{"compound": "NbZrSiC", "space_group": "P6₃mc", "method": "DFT-LDA", "volume [Å³ per atom]": 14.3}
{"compound": "InSiTe₃", "space_group": "R-3", "method": "HSE06+D3(BJ)", "volume [Å³ per atom]": 28.9}
{"compound": "Mg2Y", "space_group": "I4/mmm", "method": "optB88-vdW", "volume [Å³ per atom]": 25.6, "expt.": "Mg2Y (P63/mmc): volume = 25.47 Å³/atom (diffraction)"}
{"compound": "SnZrBa₂O₆", "space_group": "Fm-3m", "system": "P = 4 GPa", "method": "PET-MAD-S 1.6+D3(BJ) (machine-learned potential)", "volume [Å³ per atom]": 14.0}
{"compound": "ordered Mg₀.₅Zn₀.₅Se₀.₅S₀.₅", "space_group": "P1", "system": "+2.4% (001) biaxial strain", "method": "DFT (r2SCAN)", "volume [Å³ per atom]": 22.8}
{"compound": "ordered Cd₀.₆Hg₀.₄Te", "space_group": "R3m", "method": "DFT-LDA", "volume [Å³ per atom]": 33.7}
{"compound": "ordered Cd₀.₅Hg₀.₅Te", "space_group": "I-42d", "method": "DFT (r2SCAN)", "volume [Å³ per atom]": 35.4}
{"compound": "BiLi₆Sb", "space_group": "Pmmn", "system": "(2,2) superlattice", "method": "PET-MAD-S 1.6 (machine-learned potential)", "volume [Å³ per atom]": 18.1}
{"compound": "Mn₃Ti₂La", "space_group": "P4/mmm", "method": "MACE-MPA-0 (machine-learned potential)", "volume [Å³ per atom]": 17.0}
{"compound": "Al₃Pd₄", "space_group": "Immm", "method": "TM", "volume [Å³ per atom]": 14.4}
{"compound": "Bi₂Ni", "space_group": "C2/m", "system": "+2.4% [001] uniaxial strain", "method": "rev-vdW-DF2", "volume [Å³ per atom]": 25.2}
{"compound": "ZnTe", "space_group": "P6422", "system": "+0.75% uniaxial strain along [0001]", "method": "Stillinger-Weber (force field)", "remark": "doubtful: it relaxed to a cell whose proportions differ from the given one's by over 8%", "volume [Å³ per atom]": 26.7, "expt.": "unstrained ZnTe (F-43m): volume = 28.08 Å³/atom (diffraction)"}
{"compound": "Pt₂VHf", "space_group": "Imma", "method": "DFT (r2SCAN)", "volume [Å³ per atom]": 16.4}
{"compound": "PtCr₃N", "space_group": "Pm-3m", "method": "PET-OMat-S (machine-learned potential)", "volume [Å³ per atom]": 11.7}
{"compound": "SrCoSi", "space_group": "P4/nmm", "method": "HSE12s", "volume [Å³ per atom]": 22.8}
{"compound": "Au₃Na₂KSbP", "space_group": "R3m", "method": "DFT (PBEsol)", "volume [Å³ per atom]": 24.3}